Calculated properties

r2SCAN+rVV10 run on Ge2TeS2 (space group Cc, No. 9) finished: volume = 33 Å³/atom
r2SCAN run on LaRhPt3B (lanthanum rhodium platinum boride) (space group P6/mmm, No. 191) finished: volume = 16 Å³/atom
r2SCAN run on LiV2N3 (lithium vanadium nitride) (space group C2/m, No. 12) finished: volume = 8 Å³/atom
r2SCAN run on Ba2NiH5 (barium nickel hydride) (space group I4mm, No. 107) finished: volume = 15 Å³/atom
r2SCAN run on Ta3GaSi (space group Pmc21) finished: volume = 16 Å³/atom
r2SCAN run on Sc-Fe-Al compound Sc4FeAl3 (space group P4/mmm, No. 123) finished: volume = 19 Å³/atom
r2SCAN+rVV10 run on Bi2MgTiO6 (space group R3) finished: volume = 12 Å³/atom
r2SCAN run on AlV2C MAX phase (space group P6_3/mmc, No. 194) finished: volume = 12 Å³/atom
r2SCAN run on YSb3 (yttrium antimonide) (space group P6_3/mmc, No. 194), no spin finished: volume = 27 Å³/atom
r2SCAN+rVV10 run on InCdAgPo3 (space group Cm, No. 8) finished: volume = 37 Å³/atom
r2SCAN+rVV10 run on zinc-blende AlAs (space group F-43m, No. 216) finished: volume = 23 Å³/atom [expt.: volume = 22.67 Å³/atom (diffraction)]
r2SCAN+rVV10 run on zinc-blende AlP (space group F-43m) finished: volume = 20 Å³/atom